Computed values

Formula & Symmetry & Functional & Calculated bandgap energy [eV] & observed \\
\hline
LaYS3 & P3m1 & HSE06@PBE & 3.15 & LaYS3 (P21/m): band gap = 2.0 eV (at an unstated temperature) \\